At the HSE06 hybrid DFT level, MoRu4Al3 (space group P4/mmm, No. 123) shows a density of states within about 0.2 eV of the Fermi level of 0.230 states/eV per atom.
At the DFT (PBEsol) level, Ta3Mn2Fe (space group P4/mmm) shows a density of states within about 0.2 eV of the Fermi level of 0.558 states/eV per atom, a spin polarisation near the Fermi level of 51.89 %, a shear modulus (Hill average) of 101.7 GPa, a Young's modulus (Hill average) of 269.3 GPa, an elastic constant C11 of 449.1 GPa and an elastic constant C12 of 149.8 GPa.
According to DFT (PBEsol), Ti2ZnGe3 (space group Amm2, No. 38) (-1% isotropic strain within the (100) plane) has a density of states within about 0.2 eV of the Fermi level of 0.500 states/eV per atom, an energy relative to the unstrained cell of 1.952 meV/atom and a mean in-plane stress, positive in tension of -2.123 GPa.
At the r2SCAN+rVV10 level, Pb6S2Se3Te (space group P2/m) shows a volume of 29 Å³ per atom.
According to r2SCAN+D3(BJ), CsVF3 (space group Pm-3m) has a largest spin moment on one atom of 2.456 μB.
At the DFT-LDA level, Ga2AlBP4 (space group P-42m) (on the lattice of Ga2AlBAs4) shows a lowest optical phonon at the zone centre (negative if imaginary) of 114.0 cm⁻¹.
According to DFT (PBEsol), bcc Mo (uniaxial strain ∥ [001]: -3%) has a density of states within about 0.2 eV of the Fermi level of 0.637 states/eV per atom, a mean Fermi velocity of 7.994 10⁵ m/s, a Drude plasma energy (mean over directions) of 8.975 eV, a Drude plasma energy (in the basal plane) of 8.915 eV, a Drude plasma energy (along c) of 9.095 eV and a resistivity times mean free path, ρλ (mean over directions) of 5.700 10⁻¹⁶ Ω m². In experiments on Mo (Im-3m), the product of resistivity and mean free path is 7.7 10⁻¹⁶ Ω m² (film, 295 K, by Fuchs' model, Fuchs-Sondheimer fit of resistivity against thickness). In experiments on unstrained Mo (Im-3m), the plasma energy is 7.46 eV (by Drude fit to optical constants) and the plasma energy is 7.2 eV (295 K, Drude fit).
At the DFT (PBEsol) level, Sr3Ca3SiS8 (space group R-3m) shows an elastic constant C13 of 34.64 GPa, an elastic constant C33 of 98.75 GPa, an elastic constant C44 of 39.92 GPa, a Poisson's ratio (Hill average) of 0.239, a longitudinal speed of sound in a polycrystal of 5.778 km/s and a transverse speed of sound in a polycrystal of 3.385 km/s.
According to DFT (PBEsol), Rb4Al3GaSi2Ge2 (space group Imm2) (remark: doubtful: two programs disagree under PBEsol) has a volume of 30 Å³ per atom.
According to r2SCAN meta-GGA, YBiCu2O4 (space group P-6m2) (2 + 2 superlattice) has a volume of 16 Å³ per atom.
At the DFT (PBEsol) level, Mg2Cd2STe3 (space group Cm, No. 8) shows an energy of formation of -0.7 eV per atom.
According to DFT-LDA, CaFe2Si2 (space group I4/mmm, No. 139) (uniaxial strain ∥ [100]: -1%) has a net moment of 0.5 μB per atom.